KNp2Te6 (Immm, no. 71), (001) in-plane biaxial strain of +3%, no out-of-plane cell relaxation by hybrid DFT (HSE06) (remark: doubtful: the k-points may have missed a band edge, or a crossing of bands) -> total magnetic moment per atom 0.8 μB per atom
TaMoCo4Al2 (P4/mmm, no. 123), under biaxial strain of -1.5% in the (001) plane by MGGAC -> total magnetic moment per atom 0.6 μB per atom
Mn2Fe2Co3 (Cm, no. 8) by DFT (PBEsol) -> total magnetic moment per atom 1.6 μB per atom
Ru2CoPt4Cu (P4/mmm), -1.5% biaxial strain in the (001) plane, other dimensions held by DFT (r2SCAN) -> total magnetic moment per atom 0.7 μB per atom
VSe2 (R3m, no. 160), at a pressure of 0.5 GPa by TM -> total magnetic moment per atom 0.3 μB per atom
Sc3Cu4 (I4/mmm) by hybrid DFT (HSE06) -> total magnetic moment per atom 0.1 μB per atom
Cr4MoN3 (P63/mmc, no. 194) by DFT (PBEsol) -> total magnetic moment per atom 0.0 μB per atom
bcc Fe (Im-3m) by DFT (PBEsol) -> total magnetic moment per atom 2.1 μB per atom [expt.: saturation moment per atom = 2.22 μB (magnetization)]
Ba2SrRuO6 (Fm-3m, no. 225) by DFT (r2SCAN) -> total magnetic moment per atom 0.2 μB per atom
Ca2IrGaO6 (C2/m, no. 12), under biaxial strain of -0.75% in the (010) plane by hybrid DFT (HSE06) -> total magnetic moment per atom 0.2 μB per atom
Sc2IrCo (P4/mmm), P4/mmm order with 33% unlike pairs by DFT (PBEsol) -> total magnetic moment per atom 0.1 μB per atom
Ta3Co2Mo4 (P-3m1, no. 164), lattice parameters set to Ta3W2Mo4 values by DFT (PBEsol) -> total magnetic moment per atom 0.4 μB per atom
Mn2CoAl3 (P4/mmm, no. 123), under biaxial strain of +3% in the (001) plane by DFT (PBEsol) -> total magnetic moment per atom 0.6 μB per atom
LuMn2Sn2 (I4/mmm, no. 139), under biaxial strain of -3% in the (100) plane by hybrid DFT (HSE06) (remark: not the ground state) -> total magnetic moment per atom 0.0 μB per atom
NaBa2Fe2N3 (C2/c) by DFT (PBEsol) -> total magnetic moment per atom 0.0 μB per atom
SrFeBi2O6 (R3, no. 146), uniaxial ε_[0001] = +3%, ε_⊥ = 0 by MS1 -> total magnetic moment per atom 0.4 μB per atom
Mn2Co3Ge (P-3m1) by WC -> total magnetic moment per atom 1.5 μB per atom
CaGd3Cd12 (P-6m2, no. 187) by DFT (PBEsol) -> total magnetic moment per atom 1.4 μB per atom
Fe3Sn (P63/mmc), +1% biaxial strain in the (10-10) plane by hybrid DFT (HSE06) (remark: doubtful: the cells may differ in a second way, such as a distortion that only some of them made, so their differences needn't come from the stated change) -> total magnetic moment per atom 2.2 μB per atom [expt.: Fe3Sn (P63/mmc): net moment = 1.7 μB/atom (at 2 K, by SQUID magnetometry, on a single crystal)]
HfV2SnS8 (P2/m, no. 10), lattice parameters set to TiV2SnS8 values by optB86b-vdW -> total magnetic moment per atom 0.1 μB per atom
CaEuFe4Si4 (Cmmm, no. 65) by PBEsol+SOC -> total magnetic moment per atom 0.8 μB per atom
FeCu8 (I4/mmm) by OFR2 -> total magnetic moment per atom 0.3 μB per atom
CoAu3In3Sn (Pmm2, no. 25), (001)-layered antiferromagnetic order by optPBE-vdW -> total magnetic moment per atom 0.0 μB per atom
Mn2FeMoO6 (R3, no. 146) by hybrid DFT (HSE06) (remark: doubtful: the run may have ended in a false, metastable or unconverged electronic or spin state) -> total magnetic moment per atom 1.0 μB per atom